Computed values

rock-salt ZrC (space group Fm3̄m), Ta_Zr defect, site fraction 1/16 by DFT-r2SCAN -> substitution energy 0.31 eV
SnSi₂O₆ (space group C2), neutral V_O defect (site 3 of 3), cell size N_atoms = 36 by SCAN -> calculated largest energy gap near the Fermi level 3.698 eV, calculated HOMO-LUMO energy gap ΔEHL 3.698 eV
anti-CdCl2-type Cs₂O (space group R3̄m), N_O defect, x_N = 25% by DFT-PBEsol -> total spin magnetic moment of the cell 1 μ_B
SnSe2, Bi substituting for Sn in a sheet, 14.3% Bi by HSE03 -> VBM depth below vacuum 6.34 eV
FeB-type HfSi (space group Pnma), (100) surface, 6.8 Å film by DFT-PBEsol -> average nearest-neighbor distance 2.520 Å, slab thickness d between the centres of the outermost atoms 5.189 Å, minimum distance between any two atoms 2.413 Å
ordered WSe₁.₅Te₀.₅ (space group C2/m), two-dimensional structure, 1 ML by PBE+D3(BJ) (remark: doubtful) -> VBM depth below vacuum 4.72 eV
Ru₂TaScSi₂ (space group Pmn2₁) by DFT-r2SCAN -> formation enthalpy -0.81 eV atom⁻¹
fcc Sc(111) surface, 5.4 Å thick layer by DFT-PBE -> density of states N(E) averaged over approximately EF ± 0.2 eV 2.816 states/eV per atom
SrCaF4 (space group R-3m), (11-20) surface, 7.9 Å film by DFT-PBEsol -> average nearest-neighbor distance 2.313 Å, slab thickness d between the centres of the outermost atoms 6.026 Å, minimum distance between any two atoms 2.236 Å
CuPt-ordered GaAs₀.₅Sb₀.₅(112̄0) surface, 6.4 Å thick layer by DFT-PBE -> VBM depth below vacuum 4.80 eV
BN (space group P-6m2) by optB88-vdW -> calculated min. direct gap 4.438 eV; vs observed: BN (hexagonal (layered), P63/mmc): smallest direct gap 6.42 eV (film, 300 K, photocurrent excitation spectroscopy)
Mg3Zn2O5 (space group I4/mmm), (110) surface, 8.5 Å film by WC (remark: doubtful: it includes the strain energy of another functional's geometry) -> specific surface energy 1.07 J/m2